ScAl3O6 in R3, -1% biaxial strain in the (0001) plane / MACE-MPA-0 (machine-learned potential) / mean atomic volume 9.3 Å³/atom
Zr2InB in P63/mmc / MACE-MPA-0 (machine-learned potential) / mean atomic volume 19.3 Å³/atom
NiSb2 in Pnnm, #58, -1.5% biaxial strain parallel to (010) / DFT (LDA) / mean atomic volume 19.9 Å³/atom; vs measured: unstrained NiSb2 (Pnnm): volume 20.95 Å³/atom (diffraction)
ScTaCl8 in P2, #3, +1% biaxial strain parallel to (001) / PET-OMat-S+D3(BJ) (machine-learned potential) / mean atomic volume 26.9 Å³/atom
ordered KTa0.5Nb0.5Se3 in Fm-3m, #225, under an applied pressure of 4 GPa / DFT-PBEsol / mean atomic volume 24.5 Å³/atom
Ta4Ge3 in C2/m / DFT-PBE / mean atomic volume 17.9 Å³/atom
ordered Sc0.5In0.5N in P3m1, #156 / PET-OMat-S (machine-learned potential) / mean atomic volume 15.3 Å³/atom
W2MoSi4Ge2 in C2, #5, -2.4% biaxial strain parallel to (001) / DFT (LDA) / mean atomic volume 13.3 Å³/atom
wurtzite GaSb in P6_3mc, #186 / PET-OMat-S (machine-learned potential) / mean atomic volume 30.0 Å³/atom
ordered Ba0.5Sr0.5Fe2Se3 in Amm2, #38, non-spin-polarized / DFT-PBEsol / mean atomic volume 20.8 Å³/atom
Ag3Cu3SnSb in Pmm2, #25, under an applied pressure of 4 GPa / DFT-PBE / mean atomic volume 16.7 Å³/atom
rhombohedral perovskite LaCrO3 / MACE-MPA-0 (machine-learned potential) / mean atomic volume 12.3 Å³/atom; vs measured: volume 11.79 Å³/atom (diffraction)